DFT results

According to r2SCAN+U, tetragonal Mo2ClF5 [I-4m2] has a net magnetic moment μ of 0.0 μB per atom. According to r2SCAN+rVV10, orthorhombic AgVOF5 [Imm2] has a highest magnetic moment on any atom of 0.38 μ_B, a net magnetization of 0.00 T and an energy change from FM to the most stable non-FM ordering of -36 meV per magnetic atom. According to DFT-PBE, tetragonal Pd9In [P4/mmm] has a net magnetic moment μ of 0.0 μB per atom. At the DFT-r2SCAN level, Ta2ReRh [Fm-3m] shows a highest magnetic moment on any atom of 0.55 μ_B, a net magnetization of 0.00 T, an absolute value of the spin polarization at E_F of 0.0 % and an energy change from FM to the most stable non-FM ordering of -24 meV per magnetic atom. According to r2SCAN+rVV10, TaNi2Te3 [P21/m] has a density of 8.28 g/cc, a formation energy with respect to competing phases of 2 meV per atom, a cohesion energy of 4.66 eV/atom and a Fermi-level density of states of 0.38 per eV per atom. According to r2SCAN, harmonic, K3Ca2La3S8 [R-3m] (element: Ca) has an RMS displacement of Ca along one axis at 298 K (r2SCAN) of 0.117 Å. According to r2SCAN+U, monoclinic Li3FePtO5 [P21/m] has a net magnetic moment μ of 0.0 μB per atom. According to DFT-r2SCAN, tetragonal Ba2Mn3CoAs4 [P42/nnm] has a computed band gap E_g of 0.2 eV. According to r2SCAN with spin-orbit coupling in second variation, tetragonal Fe3Co2Ga [P4/mmm] has a magnetic anisotropy energy density K calculated with the r²SCAN functional of 0.47 MJ/m³, a magnetocrystalline anisotropy energy per magnetic atom (r2SCAN) of 0.042 meV and a r2SCAN orbital moment on the atom with the largest magnetic moment of 0.044 μ_B. At the PBEsol+DMFT at 600 K with J = 0.45 eV and a fixed double counting level, orthorhombic Sc3Cr2Si3 [Cmcm] (j: 0.45, double counting: fixed, kelvin: 600) shows a magnetic-ion contribution to the states at the poorer edge of the DMFT gap (0 if there is no gap or a wide band sets it) of 0.0 %. At the DFT-r2SCAN level, orthorhombic Ba2NiH6 [Cmce] shows a density of 4.58 g/cc and a cohesion energy of 3.04 eV/atom. According to DFT-HSE06, tetragonal ordered Mg2.5Cd0.5PN [P4/mmm] has a computed band gap E_g of 1.6 eV. At the DFT-r2SCAN level, Y2Pt2HgPb2 [P-4m2] shows a volume of 24 Å³ per atom. According to r2SCAN+rVV10, hexagonal Rb2Cr3Mo3S6 [P-6] has a highest magnetic moment on any atom of 1.49 μ_B, a net magnetization of 0.00 T and an energy change from FM to the most stable non-FM ordering of -12 meV per magnetic atom. According to HSE06+D3, rhombohedral CsWF6 [R-3] has a net magnetic moment μ of 0.0 μB per atom. According to TASK, cubic Rb2CaMgF6 [Fm-3m] has a computed band gap E_g of 10.8 eV. At the DFT-PBE level, orthorhombic La4ScMg3 [Cmmm] shows a net magnetic moment μ of 0.0 μB per atom. At the DFT-PBE level, tetragonal Hf2Pt2Au [P4/mbm] shows a ΔE_f of -0.9 eV/atom. At the DFT-r2SCAN level, Mn2Zn [I4/mmm] shows a net magnetic moment μ of 0.0 μB per atom. According to DFT-r2SCAN, monoclinic KSbSe2 [Cc] has a net magnetic moment μ of 0.0 μB per atom. According to r2SCAN+U, Ba2MnNbO6 [C2/c] has a volume of 13 Å³ per atom. According to DFT-r2SCAN, orthorhombic KMn3O6 [Cmcm] has a computed smallest valence-to-conduction band separation at the same k-point of 0.70 eV. In the lab, ThB (phase not stated) shows a band gap of 0 eV (a metal, no gap). According to DFT-r2SCAN, orthorhombic ThB [Cmcm] has a computed band gap E_g of 0.0 eV. According to DFT-r2SCAN, cubic V6PtAu [Pm-3] (no spin) has a density of 10.40 g/cc, a cohesion energy of 4.92 eV/atom and a Fermi-level density of states of 1.66 per eV per atom. At the DFT-r2SCAN level, monoclinic Na2ZnCo2O5 [C2/m] shows an incompressibility of 162 GPa, a modulus of elasticity in shear of 97 GPa and a Young's modulus of 243 GPa. Experiment gives CdSb (Pbca) a volume of 28.46 Å³/atom (diffraction). According to r2SCAN+rVV10, orthorhombic cadmium antimonide [Pbca] has a volume of 29 Å³ per atom. At the DFT-r2SCAN level, VCrBeB2 [P42/mnm] shows a ΔE_f of -0.5 eV/atom. According to r2SCAN+rVV10, orthorhombic TeOF2 [Pnma] has a net magnetic moment μ of 0.0 μB per atom. At the DFT-r2SCAN level, YFe3Co2 [P6/mmm] shows a highest magnetic moment on any atom of 2.84 μ_B, a net magnetization of 1.45 T, an absolute value of the spin polarization at E_F of 54 % and an energy change from FM to the most stable non-FM ordering of 167 meV per magnetic atom. At the DFT-r2SCAN level, hexagonal SmPtP [P-6m2] shows a ΔE_f of -1.5 eV/atom. According to r2SCAN+rVV10, rhombohedral Bi2CdSe4 [R-3m] has a volume of 27 Å³ per atom. When LiPt3B (P-62m) is measured, the volume is 13.63 Å³/atom (diffraction). According to DFT-r2SCAN, hexagonal LiPt3B [P-62m] has a volume of 14 Å³ per atom.